Simulation summary

When the (001) surface of erlichmanite (osmium(IV) sulfide) (5.6 Å film) is calculated with DFT (r2SCAN), the IP is 5.0 eV. We ran DFT-PBE on β-potassium bismuth disulfide(11-20) (10.4 Å film) and found that its IP is 4.4 eV. We ran DFT-PBEsol on zinc-blende indium monophosphide(110) (F-43m) (10.4 Å film) and found that its IP is 5.2 eV. As measured, it has an ionisation energy of 5.69 eV (zincblende, (110) face, 300 K, photoemission). We ran DFT (LDA) on scrutinyite-type tin(IV) oxide(001) (5.3 Å film) and found that its IP is 7.5 eV. As measured, SnO2 (rutile, P42/mnm) has an ionisation energy of 8.5 eV. When the (10-10) surface of LiBaBi (P-62m) (7.3 Å film) is calculated with DFT-PBE, the IP is 2.8 eV. When the (001) surface of halite (common salt) (8.4 Å film) is calculated with HSE06@PBE, the IP is 7.7 eV. As measured, NaCl (Fm-3m) has an ionisation energy of 8.54 eV (photoelectric threshold). We ran optB88-vdW on cubic tripotassium antimonide(110) (8.7 Å film) and found that its IP is 2.2 eV. Experiment gives K3Sb (phase not stated) an ionisation energy of 2.6 eV (film, effective photoemission threshold of photocathode). We ran PW91 on β-gallium sesquioxide(100) (C2/m) (6.1 Å film) and found that its IP is 7.1 eV. When ordered PbS0.5Se0.5(100) (P4/nmm) (4.2 Å film) is calculated with DFT (LDA), the IP is 5.1 eV. When a 2D sheet of Sc2Ge2S5 is calculated with RPBE, the IP is 6.0 eV. We ran BLYP on hexagonal yttrium sesquioxide(0001) (P-3m1) (11.6 Å film) and found that its IP is 6.0 eV. When the (001) surface of rock-salt MgS (Fm-3m) (7.8 Å film) is calculated with DFT (LDA), the IP is 5.9 eV. When a film with its surfaces parallel to the (110) planes of strontium monosulfide (SrS) (about 8 Å thick, with Ba for the outermost Sr) is calculated with HSE06@PBE, the IP is 4.2 eV. When wolframite-type scandium orthotantalate(001) (P2/c) (10.3 Å film) is calculated with DFT-PBE, the IP is 6.7 eV. When the (11-20) surface of CdHgSe2 (P3m1) (4.3 Å film) is calculated with DFT-PBEsol, the IP is 5.6 eV. We ran DFT (LDA) on a sheet of Sn2SSe (P21/m) (2 layers) and found that its IP is 4.6 eV. We ran revPBE+D3(BJ) on Ga2BAs3(100) (Imm2) (7.6 Å film) and found that its IP is 4.8 eV. When CuPt-ordered GaAs0.5Sb0.5(11-20) (8.3 Å film) is calculated with DFT (LDA), the IP is 4.9 eV. We ran PBE+D3 on a 2D sheet of diarsenic tritelluride (As2Te3) (C2/m) (3 layers) and found that its IP is 4.7 eV. When Li2AuAlAs2(11-20) (R3m) (4.3 Å film) is calculated with DFT-PBEsol, the IP is 4.6 eV. We ran DFT-PBE on the (010) surface of Sc2InAlN4 (C2/m) (7.9 Å film) and found that its IP is 4.0 eV. When the (010) surface of MgCd2S3 (Imm2) (12.2 Å film) is calculated with DFT-PBEsol, the IP is 6.3 eV. We ran DFT (LDA) on a 2D sheet of WSeTe (P6_3mc) (1 layer) (remark: doubtful) and found that its IP is 4.9 eV. When monoclinic hafnium(IV) oxide(001) (P2_1/c) (5.3 Å film) is calculated with DFT-PBE, the IP is 7.0 eV. We ran DFT-PBEsol on hexagonal gadolinium sesquioxide(0001) (5.8 Å film) and found that its IP is 5.9 eV. When In4GaP3Sb2(11-20) (R3m) (8.5 Å film) is calculated with DFT-PBE, the IP is 4.7 eV. When a 2D sheet of PbSiAs2 (R3m) (1 layer) is calculated with DFT (LDA) (remark: doubtful), the IP is 3.9 eV. We ran DFT (LDA) on monoclinic zirconium(IV) oxide(010) (P2_1/c) (10.5 Å film) and found that its IP is 4.0 eV. When zinc-blende boron monophosphide(110) (14.4 Å film) is calculated with PBE+D3(BJ), the IP is 5.5 eV. We ran DFT (LDA) on the (001) surface of bismuth selenide chloride (BiSeCl) (Pnma) (11.7 Å film) and found that its IP is 6.3 eV. We ran PBE+D3(BJ) on a 2D sheet of Sb3GaSe4Te2 (Cm) (1 layer) (remark: doubtful) and found that its IP is 4.5 eV. We ran DFT-PBEsol on the (110) surface of LiInO2 (I41/amd) (4.6 Å film) and found that its IP is 5.0 eV.